DFT results

orthorhombic La<sub>3</sub>Mn<sub>4</sub>Sn<sub>4</sub> (space group Immm, #71) was studied in r2SCAN, where its Fermi-level density of states equals 0.49 per eV per atom.
Within r2SCAN, orthorhombic Fe<sub>4</sub>GaV (space group Cmmm, #65) is found to have a Bader partial charge averaged over V sites of 0.86 e, a Bader partial charge averaged over Fe sites of -0.16 e and a Bader partial charge averaged over Ga sites of -0.23 e.
cubic Al<sub>6</sub>Ca<sub>4</sub>O<sub>12</sub>Te (space group I-43m, #217) was studied in r2SCAN, where its elastic modulus c<sub>11</sub> equals 122 GPa, its elastic modulus c<sub>12</sub> equals 79.6 GPa and its elastic modulus c<sub>44</sub> equals 39.6 GPa.
Within r2SCAN, zuktamrurite (iron diphosphide) is found to have a bulk modulus divided by modulus of rigidity of 1.11, a v<sub>l</sub> of 8.94 km/s, a shear sound velocity of 5.72 km/s, an average sound velocity of 6.29 km/s, a Debye temperature (Θ<sub>D</sub>) of 805 K and a κ<sub>L</sub>,min of 2.1 W/(m K).
Within r2SCAN, Mo5Al (space group C2/m) is found to have a Bader partial charge averaged over Mo sites of -0.17 e and a Bader partial charge averaged over Al sites of 0.86 e.
Within r2SCAN, trigonal Co<sub>6</sub>Ho<sub>7</sub>Sn<sub>23</sub> (space group P-3m1, #164) is found to have an ε<sub>2</sub> at 0.5 eV excluding the intraband (Drude) term of 58, an ε<sub>2</sub> at 0.75 eV excluding the intraband (Drude) term of 47, an ε<sub>2</sub> at 1 eV excluding the intraband (Drude) term of 39, an ε<sub>2</sub> at 1.25 eV excluding the intraband (Drude) term of 39, an ε<sub>2</sub> at 1.5 eV excluding the intraband (Drude) term of 40 and an ε<sub>2</sub> at 2 eV excluding the intraband (Drude) term of 30.
Nb5Ge (space group Cmmm) was studied in r2SCAN, where its ε<sub>2</sub> at 0.5 eV excluding the intraband (Drude) term equals 111, its ε<sub>2</sub> at 0.75 eV excluding the intraband (Drude) term equals 66, its ε<sub>2</sub> at 1 eV excluding the intraband (Drude) term equals 49, its ε<sub>2</sub> at 1.25 eV excluding the intraband (Drude) term equals 47, its ε<sub>2</sub> at 1.5 eV excluding the intraband (Drude) term equals 43 and its ε<sub>2</sub> at 2 eV excluding the intraband (Drude) term equals 26.
orthorhombic CaCu<sub>4</sub>O<sub>8</sub>Sr<sub>3</sub> (space group Pmmm, #47) was studied in r2SCAN, where its conduction-band effective mass equals 0.76 m_0.
Within r2SCAN, tetragonal Co<sub>4</sub>Mn<sub>5</sub>Ru (space group P4/mmm, #123) is found to have a Bader partial charge averaged over Mn sites of 0.51 e, a Bader partial charge averaged over Co sites of -0.47 e and a Bader partial charge averaged over Ru sites of -0.65 e.
Within r2SCAN+rVV10, monoclinic AgBaLuS<sub>2</sub>Te (space group P2<sub>1</sub>/m, #11) is found to have a number of 4d electrons per silver atom in filled states of 9.8, a centroid of the occupied Ag 4d PDOS (E<sub>VBM</sub> = 0) of -4.91 eV, a number of 5p electrons per barium atom in filled states of 6.0, a centroid of the occupied Ba 5p PDOS (E<sub>VBM</sub> = 0) of -13.86 eV, a number of 5d electrons per lutetium atom in filled states of 1.9 and a number of 4f electrons per lutetium atom in filled states of 14.
Within r2SCAN, rocksalt strontia (space group Fm-3m, #225) is found to have an elastic modulus c<sub>11</sub> of 184 GPa, an elastic modulus c<sub>12</sub> of 48.9 GPa and an elastic modulus c<sub>44</sub> of 55.4 GPa. In the lab, it shows a C11 of 170 GPa (rocksalt), a C12 of 45 GPa (ultrasonic pulse-echo) and a C44 of 59.3 GPa (single crystal, 240 K).
monoclinic Cs<sub>3</sub>F<sub>7</sub>U (space group Cm, #8) was studied in HSE06, where its calculated minimum direct band gap equals 3.69 eV.